Computed values

anatase-type ZrO<sub>2</sub>
functional: r2SCAN
a: 4.015 Å
c lattice constant: 10.71 Å
density: 4.741 g/cm^3
mean nearest-neighbor separation: 2.074 Å
distance from oxygen to the closest atom in its first coordination shell: 2.074 Å
longest O–neighbour distance in the first coordination sphere: 2.155 Å
experimental value: ZrO2 (monoclinic, P21/c): density = 5.73 g/cm³

SiO2 (Ima2)
functional: HSE06
a: 9.798 Å
b-axis length: 8.627 Å
c lattice constant: 5.150 Å
density: 1.834 g/cm^3
mean nearest-neighbor separation: 1.606 Å
experimental value: SiO2 (γ-tridymite (orthorhombic)): density = 2.26 g/cm³ (293 K)

full-Heusler ScCo<sub>2</sub>Sn, at 10 GPa
functional: r2SCAN
a: 6.053 Å
density: 8.431 g/cm^3
mean nearest-neighbor separation: 2.621 Å
distance from scandium to the closest atom in its first coordination shell: 2.621 Å
longest Sc–neighbour distance in the first coordination sphere: 2.621 Å
ΔV/V: -5.957 %
experimental value: ScCo2Sn (Fm-3m) at ambient pressure: a = 6.188 Å (diffraction)

V<sub>2</sub>AuCu (P4mm)
functional: r2SCAN
a: 3.116 Å
c lattice constant: 5.732 Å
density: 10.81 g/cm^3
mean nearest-neighbor separation: 2.581 Å

InGa6As5Sb2 (Imm2), at 4.5 GPa
functional: r2SCAN
a: 4.058 Å
b-axis length: 4.067 Å
c lattice constant: 40.21 Å
density: 5.761 g/cm^3
mean nearest-neighbor separation: 2.469 Å
distance from gallium to the closest atom in its first coordination shell: 2.428 Å

W<sub>3</sub>VCN (Imm2), (010)-plane biaxial strain: -3%
functional: r2SCAN
a: 4.089 Å
b-axis length: 4.308 Å
c lattice constant: 7.632 Å
density: 15.53 g/cm^3
mean nearest-neighbor separation: 2.026 Å
distance from carbon to the closest atom in its first coordination shell: 2.038 Å

SnSiGe<sub>2</sub> (P3m1), at 3 GPa
functional: r2SCAN
a: 4.050 Å
c lattice constant: 6.737 Å
density: 5.069 g/cm^3
mean nearest-neighbor separation: 2.465 Å
distance from germanium to the closest atom in its first coordination shell: 2.433 Å
longest Ge–neighbour distance in the first coordination sphere: 2.544 Å

AgAlO<sub>2</sub> (P6<sub>3</sub>/mmc), (0001)-plane biaxial strain: +2%
functional: r2SCAN
a: 2.937 Å
c lattice constant: 12.19 Å
density: 6.086 g/cm^3
mean nearest-neighbor separation: 1.981 Å
distance from oxygen to the closest atom in its first coordination shell: 1.938 Å
longest O–neighbour distance in the first coordination sphere: 2.108 Å
experimental value: unstrained AgAlO2 (2H, P63/mmc): a = 2.896, c = 12.219 Å (single crystal, X-ray diffraction)